Calculated properties

Al3GaN4 (No. 8), biaxially strained by -1% in the (001) plane by GGA-PBEsol -> average volume per atom 10.6 Å³ per atom
Pb5S2Se3 (No. 160) by HSE -> average volume per atom 37.1 Å³ per atom
W3MoS4Te4 (P3m1) by PET-OMAD-S+D3(BJ) (machine-learned potential) -> average volume per atom 19.5 Å³ per atom
Li2SSe2Si (No. 44) by MS0 -> average volume per atom 21.1 Å³ per atom
Ag2CsKO4 (No. 5), biaxially strained by -3% in the (001) plane by r2SCAN+D3(BJ) -> average volume per atom 21.1 Å³ per atom
Al2AsB2P3 (No. 156) by BEEF-vdW -> average volume per atom 16.7 Å³ per atom
PbS4Sr2Zn (No. 10) by mBEEF -> average volume per atom 25.9 Å³ per atom
CsLaMo2O8 (P-3m1) by r²SCAN -> average volume per atom 22.8 Å³ per atom
Cu5Sc (No. 191) by WC -> average volume per atom 13.7 Å³ per atom
TaW3 (No. 71) by rev-vdW-DF2 -> average volume per atom 16.3 Å³ per atom
B2BaMgO5 (No. 5), biaxially strained by -1% in the (100) plane by HSE -> average volume per atom 13.1 Å³ per atom
Cd5HgSe4Te2 (No. 156) by GGA-PBEsol -> average volume per atom 30.2 Å³ per atom
ZrNb2 (Cmcm) by HISS -> average volume per atom 19.7 Å³ per atom
Mg3BN3 (P63/m) by r²SCAN -> average volume per atom 10.1 Å³ per atom; vs experiment: Mg3BN3 (P63/mmc): volume = 12.46 Å³/atom (diffraction)
Ga3InP4 (No. 156) by r2SCAN+D3(BJ) -> average volume per atom 21.3 Å³ per atom
Au4SbSn (No. 99) by r²SCAN -> average volume per atom 20.8 Å³ per atom